Simulation summary

PET-MAD-S 1.6 (machine-learned potential) predicts that Ti2TaHfSi4 [Pmmm] (-1% biaxial strain in the (001) plane) has a total energy per atom referenced to zero strain of 2.015 meV per atom and an average in-plane stress (tensile positive) of -2.086 GPa.
DFT (PBEsol) predicts that NaBiS₂ [I4₁/amd, #141] has an a-axis lattice constant of 5.622 Å, a c-axis length of 11.61 Å, a mass per unit volume of 5.360 g/cm³ and an average nearest-neighbor distance of 2.799 Å.
EAM (force field) gives CoPt [Pmma, #51] a bulk modulus B of 225 GPa.
rev-vdW-DF2 predicts that Ge₂Ga₂Te₅ [P-3m1, #164] has a V/N of 27 Å^3/atom.
PBE+D3(BJ) gives LiScBr₄ [Cmmm, #65] a formation enthalpy of -1.9 eV/atom.
SCAN gives MgCuO₂ [P4mm, #99] (remark: doubtful: it includes the strain energy of another functional's geometry) a formation enthalpy of -1.6 eV/atom.
EAM (force field) predicts that WTi₂ [I4/mmm, #139] (-0.75% biaxial strain in the (001) plane) (remark: doubtful: it relaxed to a cell whose proportions differ from the given one's by over 8%) has a total energy per atom referenced to zero strain of 0.773 meV per atom and an average in-plane stress (tensile positive) of -0.918 GPa.
DFT (PBE) predicts that TiNiSi₂ [P4/mmm, #123] (+0.8% uniaxial strain along [001]) has a N(E) within ~0.2 eV of EF of 0.501 states/eV per atom, a mean magnitude of the group velocity on the Fermi surface of 4.157 10⁵ m/s, a total energy per atom referenced to zero strain of 0.495 meV per atom and a σ (uniaxial, tension positive) of 1.495 GPa.
r2SCAN meta-GGA gives ScAlO₃ [R-3c, #167] (at 10 GPa) a theoretical minimum vertical band gap of 4.584 eV.
Experimentally, PbSe (Fm-3m) has a volume of 28.45 Å³/atom (120 K, diffraction). DFT (PBE) gives rock-salt PbSe [Fm-3m] a V/N of 30 Å^3/atom.
DFT (PBE) predicts that HfZr3O8 [Cmmm] (remark: doubtful: it includes the strain energy of another functional's geometry) has a formation enthalpy of -3.4 eV/atom.
DFT (PBE) gives TbCoSi [Pnma, #62] an a-axis lattice constant of 6.969 Å, a lattice constant b of 4.213 Å and a c-axis length of 6.821 Å.